Calculated properties

beta-selenious anhydride by PBE0 -> theoretical direct gap Eg,dir 6.176 eV
NaAgPo in P4/nmm by PBEsol+D3(BJ)-ATM+SOC -> minimum optical phonon frequency ω_min at the Γ point (imaginary modes negative) 25.57 cm^-1
Rb2InBiCl6 in R3 by rVV10 (remark: doubtful: it includes the strain energy of another functional's geometry) -> ΔEf -1.56 eV atom⁻¹
RbHI2 in I4/mcm by HSE06 -> theoretical direct gap Eg,dir 4.786 eV
HgZnSSe in Pmm2 by AFQMC -> E_coh 2.437 eV atom⁻¹
In6AlAs7 in I-4m2 by SOGGA11 (remark: doubtful: it includes the strain energy of another functional's geometry) -> ΔEf -0.22 eV atom⁻¹
Ga2Se2Te in I41md, -0.5% uniaxial strain along [001] by HSE06 -> theoretical direct gap Eg,dir 2.688 eV, strain energy Es 0.089 meV atom⁻¹, uniaxial tensile stress (negative in compression) -0.193 GPa
Y2Sc3AgSe8 in R3m by r2SCAN (remark: without LO-TO splitting) -> highest optical phonon frequency at Γ 280 cm^-1
Ga4TeS3 in P3m1 by rVV10 -> C44 8.56 GPa, Hill-averaged Poisson ratio 0.273
In5AlP6 in P-4m2 by GFN1-xTB (tight binding) -> bulk modulus B0 69 GPa
Cu3Au-type Pt3Sn by PBEsol -> mean atomic volume 16.1 Å³ per atom [experiment: volume = 16.00 Å³/atom (diffraction)]
YCuInAl4 in P4/mmm by PBEsol -> C33 132.7 GPa, C44 15.41 GPa, Hill-averaged Poisson ratio 0.333, polycrystalline P-wave velocity 5.026 km/s, S-wave velocity of the polycrystalline material 2.516 km/s, elastic Debye temperature θD 317.5 K
VPt2Se4Te2 in C2/m by rVV10 -> cell parameter a 6.754 Å, b 11.41 Å, lattice constant c 5.561 Å, D_calc 7.855 g/cm³, nearest-neighbor distance averaged over all atoms 2.604 Å, β (conventional cell) 92.92 °
orthorhombic tridymite (silicon(IV) oxide) in C222_1, biaxially strained by +2% in the (100) plane by PET-OMAD-S+D3(BJ) (machine-learned potential) -> mean atomic volume 15.1 Å³ per atom [experiment: unstrained SiO2 (C2221): volume = 15.08 Å³/atom (diffraction)]
magnesium telluride in R-3m, uniaxial strain ε = -1% along [11-20] by rVV10 -> strain energy Es 0.357 meV atom⁻¹, uniaxial tensile stress (negative in compression) -0.344 GPa
Hg4S3Te in P-4m2, on the lattice of Cd4S3Te by HSE06 -> theoretical bandgap 0.00 eV